DFT results

r²SCAN+D3(BJ) gives BaCu2O2 (barium copper oxide) (I41/amd, tetragonal) a lowest q = 0 optical phonon frequency ν_opt (minus sign if imaginary) of 48.55 cm-1, an average electronic part of the relative permittivity of 5.599 and a n_∞ (orientational average) of 2.366.

r2SCAN predicts that ScIn2AlN4 (Amm2) has a maximum first-shell bond length around scandium of 2.109 Å.

r²SCAN+rVV10 predicts that C2Si3 (Cm, monoclinic) has a ΔE_f of 0.52 eV per atom.

WC predicts that Mg3ZnO4 (magnesium zinc oxide) (P-43m, cubic) (at 16 gigapascals) has a mean atomic volume of 10.9 Å3/atom.

B1WC gives cesium sodium indium chloride (Fm-3m, cubic) a calculated min. direct gap of 4.545 eV. When it is measured, the optical gap is 4.9 eV (powder, UV-vis absorption).

vdW-DF predicts that CaMg2S3 (calcium magnesium sulfide) (Immm, orthorhombic) (remark: doubtful) has a CBM effective mass of 0.26 m0.

r2SCAN gives AlGaN2 (aluminum gallium nitride) (P-4m2, tetragonal) (periodic 2/2 multilayer) a mean atomic volume of 10.9 Å3/atom.

PET-MAD-S 1.6 (machine-learned potential) gives La2Ag3AuSi4 (lanthanum silver gold silicide) (C222, orthorhombic) a lowest q = 0 optical phonon frequency ν_opt (minus sign if imaginary) of 67.35 cm-1.